Calculated properties

Q: What does r2SCAN+rVV10 give for VRuSe₄ [P1, No. 1]?
A: The formation energy is -0.7 eV/atom.

Task: estimate the r2SCAN result for BiEuRa₂O₆ [R3̄, No. 148].
Answer: formation energy -2.4 eV/atom

Task: estimate the r2SCAN+rVV10 result for C₃₀H₁₅IN₉ [P1, No. 1].
Answer: formation energy 0.2 eV/atom

Task: estimate the vdW-DF-cx result for CdSb [Pbca, No. 61].
Answer: formation energy 0.0 eV/atom
As measured, it has a formation enthalpy of -14.4 kJ/mol (298 K).

Q: What does r2SCAN give for Sm2Cr2C3 [C2/m]?
A: The formation energy is -0.3 eV/atom.

Task: estimate the r2SCAN+rVV10 result for IrY₃Te₂ [Immm, No. 71].
Answer: formation energy -1.3 eV/atom

Q: What does r2SCAN+rVV10 give for BaIrGe [P4/nmm]?
A: The formation energy is -0.7 eV/atom.

Q: What does r2SCAN+rVV10 give for RbNiP [P21/m]?
A: The formation energy is -0.5 eV/atom.

Q: What does r2SCAN give for GaCo₃Sm₃ [Cmcm, No. 63]?
A: The formation energy is -0.2 eV/atom.

Q: What does r2SCAN0 give for B11 TiAu [P4/nmm]?
A: The formation energy is -0.4 eV/atom.

Q: What does r2SCAN give for GaCo₂Sm₆ [Immm, No. 71]?
A: The formation energy is -0.2 eV/atom.

Task: estimate the r2SCAN+rVV10 result for Ca₅SbP₂ [I4/mcm, No. 140].
Answer: formation energy -1.3 eV/atom

Q: What does r2SCAN give for NiMoAsO [Pmmn, No. 59]?
A: The formation energy is -0.6 eV/atom.

Q: What does r2SCAN+rVV10 give for PuNI [P4/nmm]?
A: The formation energy is -1.6 eV/atom.

Q: What does revTPSS give for Cs3Sb2I9 [P-3m1]?
A: The formation energy is -1.0 eV/atom.

Q: What does revTPSS give for half-Heusler HfCoSb [F-43m]?
A: The formation energy is -0.7 eV/atom.

Q: What does r2SCAN give for CoMn [P4/nmm, No. 129]?
A: The formation energy is -0.1 eV/atom.

Task: estimate the r2SCAN+rVV10 result for UCs₂S₂Cl₂ [I4/mmm, No. 139].
Answer: formation energy -2.1 eV/atom

Q: What does r2SCAN0 give for α-VIr [Cmmm]?
A: The formation energy is -0.9 eV/atom.

Task: estimate the r2SCAN result for In₅Ba₆N [R3̄c, No. 167].
Answer: formation energy -0.6 eV/atom

Task: estimate the r2SCAN0 result for V₂CaO₆ [C2/m, No. 12].
Answer: formation energy -2.8 eV/atom
In experiments on V2CaO6 (C2/m), the formation enthalpy is -2329 kJ/mol, or -2.682 eV/atom (298 K, Kubaschewski's thermochemical tables).

Q: What does r2SCAN0 give for ErVO4 [I41/amd]?
A: The formation energy is -3.3 eV/atom.